First-principles data

* W2IrRh (space group Cmmm): optB88-vdW formation energy per atom -0.24 eV per atom
* MgSnPAs (space group Cc): HSE06 formation energy per atom -0.39 eV per atom
* YIr intermetallic (space group P6_3/mmc): r²SCAN formation energy per atom -0.81 eV per atom [measured: YIr (Pm-3m): formation enthalpy -132 kJ/mol, or -0.683 eV/atom (powder, direct synthesis calorimetry at 1473 K)]
* MgCd4Se3S2 (space group C2): PBEsol formation energy per atom -0.74 eV per atom
* NiCuAl2 (space group P-6m2): HSE06 formation energy per atom -0.34 eV per atom
* In5As2Sb3 (space group R3m): PET-OMAD-S (machine-learned potential) formation energy per atom -0.10 eV per atom
* BaAg2AlSn (space group Imm2): LDA (remark: doubtful: it includes the strain energy of another functional's geometry) formation energy per atom -0.31 eV per atom
* TlCdFI2 (space group P2_1/m): r2SCAN+rVV10 (remark: doubtful: it relaxed to a cell whose proportions differ from the given one's by over 8%) formation energy per atom -1.37 eV per atom
* Ga4PSb3 (space group Amm2): PET-OMAD-S (machine-learned potential) formation energy per atom -0.15 eV per atom
* Sr2CuInO3Te (space group P4/nmm): r2SCAN+D3(BJ) (remark: doubtful: it includes the strain energy of another functional's geometry) formation energy per atom -2.02 eV per atom
* PdIn2 (space group Fm-3m): r²SCAN formation energy per atom -0.48 eV per atom
* Zr2Ga (space group P63/mmc): r²SCAN formation energy per atom -0.50 eV per atom [measured: Zr2Ga (I4/mcm): formation enthalpy -160.2 kJ/mol (powder, high-temperature direct synthesis calorimetry)]
* RbCs2OCl (space group P4/mbm): LDA formation energy per atom -1.57 eV per atom
* SnGeSi (space group P-3m1): PBEsol formation energy per atom 0.09 eV per atom
* HfZrTiSe6 (hafnium zirconium titanium selenide) (space group P312): vdW-DF-cx formation energy per atom -1.27 eV per atom
* ZnNi4AlP (zinc nickel aluminum phosphide) (space group P4/mmm): r²SCAN formation energy per atom -0.44 eV per atom